We ran PET-OMAD-S (machine-learned potential) on Ti₃Pd (space group #223) and found that its formation energy from the elements is -0.4 eV per atom.
We ran rSCAN on Ag₂InBS₄ (space group #82) (remark: doubtful: it includes the strain energy of another functional's geometry) and found that its formation energy from the elements is -0.5 eV per atom.
When W₃NbC₄ (space group #35) is calculated with mBEEF, the formation energy from the elements is -0.1 eV per atom.
When In₂GaSe₃ (space group #12) is calculated with r2SCAN+rVV10, the formation energy from the elements is -0.6 eV per atom.
When Na2YSbTe4 (space group P2/m) is calculated with r2SCAN+D3(BJ)-ATM (remark: doubtful: it includes the strain energy of another functional's geometry), the formation energy from the elements is -1.1 eV per atom.
When TaWMo2P4 (space group Amm2) is calculated with HSE06 (remark: doubtful: it includes the strain energy of another functional's geometry), the formation energy from the elements is -0.8 eV per atom.
When ZrWIr₆ (space group #123) is calculated with PET-OMat-S (machine-learned potential), the formation energy from the elements is -0.6 eV per atom.
When CsKLi2ZrSe4 (space group P2) is calculated with r2SCAN+SOC, the formation energy from the elements is -1.5 eV per atom.
When LuCo₂B₂ (space group #70) is calculated with r2SCAN, the formation energy from the elements is -0.5 eV per atom.
We ran r2SCAN on ErMnCo4 (space group F-43m) and found that its formation energy from the elements is -0.2 eV per atom.
When HfZrIr4Ga2 (space group Cmmm) is calculated with r2SCAN, the formation energy from the elements is -0.9 eV per atom.
When AlCo6P4 (space group P-6m2) is calculated with PET-OMat-S (machine-learned potential), the formation energy from the elements is -0.6 eV per atom.
We ran PBEsol on TiRuAl₂ (space group #225) and found that its formation energy from the elements is -0.4 eV per atom.
When full-Heusler MnCo₂Al is calculated with RPA@PBEsol (remark: doubtful: it includes the strain energy of another functional's geometry), the formation energy from the elements is -0.3 eV per atom. When MnCo2Al (alloy, Pm-3m) is measured, the formation enthalpy is -110.4 kJ/mol (298 K, high-temperature direct synthesis calorimetry).
When Ti₂VMoC₄ (space group #160) is calculated with WC (remark: doubtful: it includes the strain energy of another functional's geometry), the formation energy from the elements is -0.6 eV per atom.
We ran HSE06 on Zr₄PdHg (space group #123) and found that its formation energy from the elements is -0.4 eV per atom.